ScInO3 (P63/mmc, #194) by PBE0 => calculated band gap E_g 4.26 eV
Mg3SeTe2 (C222, #21) by r2SCAN => calculated band gap E_g 1.84 eV
GaAl3N4 (P-4m2, #115), biaxial ε_∥ = -3.6%, (110) plane by r2SCAN => calculated band gap E_g 3.61 eV; vs lab value: GaAl3N4 (alloy, P63mc): band gap 5.2 eV (film, doped, 295 K, photoluminescence)
Ge2SbAlTe5 (P3m1, #156), P3m1 ordered phase, 10% dissimilar pairs by rev-vdW-DF2 => calculated band gap E_g 0.00 eV
Mo2SeTe3 (P3m1, #156), +0.8% [0001] uniaxial strain by PBE0 => calculated band gap E_g 1.75 eV
MgLa2TiO6 (P21/c, #14), at 3 gigapascals by vdW-DF2 => calculated band gap E_g 3.22 eV
GaBNP (P-6m2, #187), biaxial ε_∥ = -1%, (0001) plane by LDA => calculated band gap E_g 0.71 eV
BaAlGeH (P3m1), -0.75% uniaxial strain along [0001] by GW (G₀W₀@PBE) => calculated band gap E_g 0.98 eV